DFT results

Within DFT (r2SCAN), lanthanum yttriate (LaYO3) [P-3m1] (under uniaxial strain of +2% in the [0001] direction) (remark: without LO-TO splitting) is found to have a highest zone-center phonon of 538 cm⁻¹.

Experiment gives unstrained ZnO (P63mc) an electron mobility of 205 cm²/(V s) (298 K, Hall mobility). rock-salt zinc(II) oxide (under uniaxial strain of +1.5% in the [001] direction) was studied in PBEsol on HSE06 bands+SOC, where its electron mobility at 300 K (mean over directions) equals 370.1 cm²/(V s), its electron mobility at 300 K (along the stress) equals 350.8 cm²/(V s) and its electron mobility at 300 K (across the stress, on average) equals 379.7 cm²/(V s).

Within PET-OMat-S (machine-learned potential), CoTa2V3 [R-3m] is found to have an elastic constant C44 of 79.97 GPa, a Poisson's ratio (Hill average) of 0.322, a longitudinal speed of sound in a polycrystal of 5.279 km/s, a transverse speed of sound in a polycrystal of 2.703 km/s and an elastic Debye temperature of 369.3 K.

Within DFT (r2SCAN), tricopper silicide (Cu3Si) [Pm-3m] (keeping the Ni3Si lattice) is found to have a mean distance to the nearest neighbour of 2.450 Å and a mean distance from the Cu site to its 12 nearest neighbours of 2.450 Å.

Within DFT (r2SCAN), Cd2S4Sn [I-42m] is found to have a static dielectric constant of 8.6.

Experimentally, Ca3GeO (Pm-3m) has a volume of 21.14 Å³/atom (diffraction). Within PET-MAD-S 1.6 (machine-learned potential), Ca3GeO [Imma] is found to have a volume of 20.8 Å³ per atom.

Within PBEsol+SOC, Y2RuFeZn [Imm2] is found to have a magnetic moment of 0.34 μB per atom.

MgS2TeZn2 [P3m1] was studied in DFT (PBEsol), where its electron effective mass equals 0.15 electron masses.

Al2HfSi [I-4m2] was studied in DFT (r2SCAN), where its resistivity times mean free path, ρλ (along c) equals 32.95 10⁻¹⁶ Ω m².

YAgSSe [Cmm2] (+1.5% uniaxial strain along [010]) was studied in r²SCANh, where its calculated smallest direct gap equals 1.878 eV.

C3Si3Sn2 [Pm] was studied in r²SCAN+SOC, where its density of states within about 0.2 eV of the Fermi level equals 0.175 states/eV per atom.

C2CdMgN4 [R-3m] (periodic 2/2 multilayer) was studied in PET-OMat-S (machine-learned potential), where its formation energy equals -0.34 eV per atom.

CsF6GaRb2 [P-1] was studied in DFT (PBEsol), where its formation energy equals -2.79 eV per atom.

AgAl4 [C2/m] (keeping the AgZn4 lattice) was studied in hybrid DFT (HSE06), where its calculated band gap equals 0.00 eV.

Within DFT (r2SCAN), Ga2IrSc [Cmcm] is found to have a calculated band gap of 0.00 eV.

Na2SeSnTe3Zn [Cm] was studied in DFT (PBEsol), where its lowest optical phonon at the zone centre (negative if imaginary) equals 32.55 cm⁻¹.

Within hybrid DFT (HSE06), BaOsO3 [Pm-3m] (at 8 GPa) is found to have a density of states within about 0.2 eV of the Fermi level of 0.635 states/eV per atom.

Within r²SCAN+D3(BJ), Ca2LaO6Ta [C2/m] is found to have a hole mass (harmonic mean over directions) of 2.280 m_e.

RbAgTe [P4/nmm] was studied in DFT (r2SCAN), where its lowest optical phonon at the zone centre (negative if imaginary) equals 21.94 cm⁻¹.

Ni2Sc3Zn [P4/mmm] ((100) plane strained biaxially by -2.4%) was studied in DFT (r2SCAN) (remark: without LO-TO splitting), where its highest zone-center phonon equals 287 cm⁻¹.

Mg2ZrO4 [Pbam] was studied in DFT (PBEsol), where its transverse speed of sound in a polycrystal equals 4.277 km/s and its elastic Debye temperature equals 629.2 K.

L12 Fe3Ga was studied in HSEsol, where its magnetic moment equals 2.00 μB per atom.

AlGa2PAs2 [I-4m2] (+1% uniaxial strain along [100]) was studied in DFT (PBEsol), where its lowest optical phonon at the zone centre (negative if imaginary) equals 79.71 cm⁻¹.

Within PET-OMAD-S (machine-learned potential), Tl2PtBr2Cl4 [I4/mmm] is found to have a formation energy of -0.77 eV per atom.

Within SevenNet-0 (machine-learned potential), Zn2CdAl2Se6 [P1] is found to have a formation energy of -0.76 eV per atom.

LiNa2S4Ta [P-42m] (ε = +2% along [100], all other strain components zero) was studied in hybrid DFT (HSE06), where its calculated band gap equals 4.19 eV.

Within DFT (r2SCAN), chalcopyrite As2BeSi is found to have a lowest optical phonon at the zone centre (negative if imaginary) of 128.8 cm⁻¹, a mean lattice thermal conductivity at 300 K of 121.0 W/(m K), a lattice thermal conductivity across the c axis at 300 K of 118.8 W/(m K), a lattice thermal conductivity along the c axis at 300 K of 125.3 W/(m K) and a mean lattice thermal conductivity at 300 K with a single isotope of each element of 122.2 W/(m K).

Experiment gives Cd0.6Zn0.4Te (alloy, F-43m) a band gap of 1.84 eV (film, 4.5 K, exciton photoluminescence plus binding energy). ordered Cd0.6Zn0.4Te [R3m] was studied in HSEsol, where its calculated smallest direct gap equals 1.607 eV.

Within DFT (PBEsol), gallium antimonate (GaSbO4) [P21/c] is found to have a bulk modulus of 188 GPa.

Within DFT (r2SCAN), Be2Hg5Te7 [R3m] is found to have a volume of 31.8 Å³ per atom.

Al5AsGaP5 [Cm] ((001) plane strained biaxially by +1%) was studied in HISS, where its calculated band gap equals 2.48 eV.

Cu2HgSnS4 [I-42m] (+1% uniaxial strain along [110]) was studied in DFT (r2SCAN), where its volume equals 21.4 Å³ per atom.